## BaTiSe<sub>3</sub> (barium titanium selenide) (P4mm)
SOGGA results
incompressibility: 60 GPa

## InAlTe2 (R-3m)
r2SCAN results
elastic constant C<sub>13</sub>: 26.86 GPa
elastic constant C<sub>33</sub>: 40.28 GPa
elastic constant C<sub>44</sub>: 22.50 GPa
Poisson's ratio (Hill): 0.288
longitudinal sound velocity v<sub>l</sub> (polycrystalline): 3.300 km/s
aggregate shear-wave velocity V<sub>S</sub>: 1.799 km/s

## SiCl2F3I (Cmce)
r2SCAN+rVV10 results
average electron effective mass: 1.62 m_e

## ordered Al<sub>0.5</sub>Ga<sub>0.5</sub>N (P3m1), uniaxially strained by +1.2% along [11-20]
HSE06 results
average electron effective mass: 0.26 m_e

## Zr<sub>3</sub>AlN (Cmcm)
TM results
DOS within ~0.2 eV of E<sub>F</sub>: 0.574 states/eV per atom

## Mg<sub>2</sub>V<sub>3</sub>O<sub>8</sub> (C2/m), +1.5% biaxial strain parallel to (001)
PBEsol results
computed E<sub>g</sub>: 0.00 eV

## cubic lanthanum aluminate (Pm-3m)
HSE06+BSE results
reflectance at 589 nm: 13.87 %
index of refraction at 589 nm: 2.187
experiment: LaAlO3 (R-3c): refractive index 2 (at 1240 nm, spectroscopic ellipsometry)

## Ba<sub>3</sub>Ta<sub>2</sub>O<sub>3</sub>S<sub>4</sub> (P6<sub>3</sub>)
PBEsol results
V/N: 22.5 Å³/atom

## C<sub>20</sub>H<sub>20</sub>F<sub>6</sub>O<sub>4</sub>PS<sub>12</sub> (P-1), at 3 GPa
r2SCAN+D3(BJ) results
unit-cell parameter a: 5.276 Å
lattice constant b: 8.279 Å
lattice parameter c: 15.73 Å
theoretical density: 2.209 g cm⁻³
mean nearest-neighbour (NN) spacing: 1.322 Å
shortest P–neighbor distance in the first coordination shell: 1.612 Å
experiment: C20H20F6O4PS12 (P-1): a = 5.781, b = 9.22, c = 15.784 Å (single crystal, 293 K, single-crystal X-ray diffraction, on the paper's own axes)

## Hg<sub>2</sub>SnS<sub>2</sub>Te (I4/mmm)
PBEsol results
DOS within ~0.2 eV of E<sub>F</sub>: 0.296 states/eV per atom

## Ti<sub>6</sub>W<sub>5</sub>Al (Immm)
r2SCAN results
DOS within ~0.4 eV of E<sub>F</sub>: 1.072 states/eV per atom

## ordered Hf<sub>0.25</sub>Ti<sub>0.75</sub>O<sub>2</sub> (Immm), +1.6% [100] uniaxial strain, lateral dimensions fixed
PET-MAD-S 1.6 (machine-learned potential) results
total energy per atom referenced to zero strain: 4.042 meV per atom
stress along the uniaxial loading direction (positive for tension): 7.323 GPa

## AgGaTe<sub>2</sub> (silver gallium telluride) (Amm2), uniaxially strained by -2.4% along [010]
LDA results
DOS within ~0.4 eV of E<sub>F</sub>: 0.272 states/eV per atom

## Fr9SbAs2 (Immm)
r2SCAN results
computed minimum direct band gap: 0.607 eV

## Ti2Si2MoC5 (P3m1), P3m1 order with 25% unlike pairs
r2SCAN results
V/N: 12.0 Å³/atom

## ordered In<sub>0.5</sub>Al<sub>0.25</sub>Ga<sub>0.25</sub>P<sub>0.5</sub>As<sub>0.5</sub> (P2)
WC results
computed E<sub>g</sub>: 0.77 eV